Magnéli phase V5O9 was studied in revPBE, where its a equals 5.546 Å, its b-axis lattice constant equals 7.100 Å, its c lattice constant equals 8.458 Å, its angle between the b and c axes equals 69.29 °, its β equals 75.25 ° and its angle between the a and b axes equals 70.62 °. Experiment gives it a = 5.467, b = 7.007 Å (X-ray diffraction, on the paper's own axes).
BaMnF4 (Cmc21) was studied in AM05, where its a equals 4.210 Å, its b-axis lattice constant equals 15.229 Å and its c lattice constant equals 5.984 Å. When it is measured, a = 4.22 Å (on the paper's own axes).
Within BLYP, beta-CdTeO3 (Pnma) is found to have an a of 7.927 Å, a b-axis lattice constant of 14.811 Å and a c lattice constant of 11.537 Å. In the lab, CdTeO3 (Pnma) shows a = 7.458, b = 14.522, c = 11.046 Å (293 K, diffraction, on the paper's own axes).
Within revTPSS, rock salt HoN is found to have an a of 4.852 Å. As measured, it has a = 4.874 Å (NaCl type).
Within MS2, BaV2O6·H2O (P212121) is found to have an a of 7.378 Å, a b-axis lattice constant of 8.984 Å and a c lattice constant of 9.928 Å.
aragonite CaCO3 was studied in PBE, where its a equals 5.817 Å, its b-axis lattice constant equals 5.006 Å and its c lattice constant equals 8.023 Å. As measured, it has a = 4.96, b = 7.964, c = 5.742 Å (aragonite, single crystal, 300 K, Pmcn setting, single-crystal XRD, on the paper's own axes).
B2 ScAg (Pm-3m, cubic) was studied in HSE06+D3, where its a equals 3.362 Å. Measurements on it find a = 3.412 Å (diffraction).
smithsonite (ZnCO3) was studied in vdW-DF2, where its a equals 4.777 Å and its c lattice constant equals 15.437 Å. In the lab, it shows a = 4.653 Å (smithsonite).
Within rev-vdW-DF2, nine-layer rhombohedral BaRuO3 is found to have an a of 5.736 Å and a c lattice constant of 21.643 Å. As measured, it has a = 5.737, c = 21.593 Å (9-layer polytype, single crystal, 90 K, single-crystal X-ray diffraction).
orthorhombic IrS2 (Pnma, orthorhombic) was studied in B3LYP, where its a equals 20.160 Å, its b-axis lattice constant equals 3.623 Å and its c lattice constant equals 5.735 Å. When it is measured, a = 19.791, b = 3.567, c = 5.624 Å (diffraction, on the paper's own axes).
Within OFR2, hexagonal SmPd2Al3 (P6/mmm, hexagonal) is found to have an a of 5.374 Å and a c lattice constant of 4.206 Å. When it is measured, a = 5.413, c = 4.2 Å (diffraction).
Cs3Sb2I9 (P-3m1) was studied in PBE+D3, where its a equals 8.397 Å and its c lattice constant equals 10.379 Å. In experiments on it, a = 8.407, c = 10.399 Å (layered polymorph, 300 K, powder XRD).
Within r²SCANh, rock salt SmS (Fm-3m, cubic) (4f electrons in the valence) is found to have an a of 5.914 Å. Measurements on it find a = 5.7 Å (diffraction).
tetragonal Sr2CuO2Br2 (I4/mmm, tetragonal) was studied in HSE06, where its a equals 3.974 Å and its c lattice constant equals 18.918 Å. Experimentally, it has a = 3.991, c = 17.136 Å (diffraction).
Within OFR2, skutterudite CeFe4P12 is found to have an a of 7.756 Å. Measurements on CeFe4P12 (Im-3) find a = 7.792 Å (filled skutterudite, X-ray diffraction).
Within LDA, monoclinic ZrO2 (P21/c, monoclinic) is found to have an a of 5.085 Å, a b-axis lattice constant of 5.181 Å, a c lattice constant of 5.240 Å and a β of 99.51 °. As measured, it has a = 5.147, b = 5.204, c = 5.313 Å (X-ray powder diffraction, on the paper's own axes).
Within vdW-DF2, γ-CsPbI3 (Pnma) is found to have an a of 9.406 Å, a b-axis lattice constant of 12.837 Å and a c lattice constant of 8.602 Å. As measured, CsPbI3 (Pnma) has a = 10.455, b = 4.801, c = 17.773 Å (powder X-ray diffraction, on the paper's own axes).
B20 RuGe was studied in r²SCAN+rVV10, where its a equals 4.838 Å. As measured, it has a = 4.85 Å (cubic).
Within optB88-vdW, trigonal SrGe2 is found to have an a of 4.162 Å and a c lattice constant of 5.133 Å. Experiment gives SrGe2 (P-3m1) a = 4.104, c = 5.165 Å (diffraction).
CdI2-type MnI2 was studied in PBE, where its a equals 4.152 Å and its c lattice constant equals 7.765 Å. When MnI2 (P-3m1) is measured, a = 4.146 Å (hexagonal).
Within HSEsol, K2CuNbS4 (Fddd) is found to have an a of 5.516 Å, a b-axis lattice constant of 13.068 Å and a c lattice constant of 22.919 Å. Measurements on it find a = 5.585, b = 13.132, c = 23.126 Å (diffraction, on the paper's own axes).
Within PBEsol, SrO2 (I4/mmm) is found to have an a of 3.516 Å and a c lattice constant of 6.616 Å. Measurements on SrO2 (I4/mmm) find a = 3.57, c = 6.63 Å (tetragonal, X-ray diffraction).
Within PBEsol, orthorhombic AgCd2GaS4 (Pmn21, orthorhombic) is found to have an a of 8.068 Å, a b-axis lattice constant of 6.884 Å and a c lattice constant of 6.576 Å. Measurements on it find a = 8.139, b = 6.939, c = 6.601 Å (on the paper's own axes).
Within B3LYP, monoclinic Pb2VO2(SeO3)2Cl (P21, monoclinic) is found to have an a of 8.687 Å, a b-axis lattice constant of 5.378 Å, a c lattice constant of 11.223 Å and a β of 113.30 °. When it is measured, a = 8.333, b = 5.317, c = 10.71 Å (single crystal, 293 K, single-crystal X-ray diffraction, on the paper's own axes).
Within LDA, monoclinic SrCrO4 is found to have an a of 6.572 Å, a b-axis lattice constant of 7.244 Å, a c lattice constant of 8.404 Å and a β of 126.60 °. Experiment gives it a = 7.065, b = 7.376, c = 6.741 Å (monazite-type, P21/n setting, powder XRD, on the paper's own axes).
monoclinic NbS2Cl2 (C2/m, monoclinic) was studied in rev-vdW-DF2, where its a equals 6.248 Å, its b-axis lattice constant equals 11.116 Å, its c lattice constant equals 6.660 Å and its β equals 110.88 °. Measurements on it find a = 6.278, b = 11.091, c = 6.693 Å (crystal structure determination, on the paper's own axes).
3C-SiC (F-43m) was studied in optB86b-vdW, where its a equals 4.374 Å. As measured, it has a = 4.357 Å (3C).
Within HSE06, C15 LuFe2 (Fd-3m) is found to have an a of 7.463 Å. Experiment gives it a = 7.217 Å (MgCu2 type).
Within PBEsol, monoclinic BeAl6O10 (P21/c, monoclinic) is found to have an a of 8.947 Å, a b-axis lattice constant of 13.858 Å and a c lattice constant of 9.579 Å.
Within PBEsol, GaMo4S8 (F-43m) is found to have an a of 9.665 Å. As measured, it has a = 9.74 Å (diffraction).
Within HSE06+D3, monoclinic Na2ZnGe2S6 (Cc, monoclinic) is found to have an a of 7.104 Å, a b-axis lattice constant of 12.210 Å, a c lattice constant of 11.268 Å and a β of 99.37 °.
alpha-Ta was studied in optB86b-vdW, where its a equals 3.295 Å. As measured, it has a = 3.303 Å (bcc, bulk).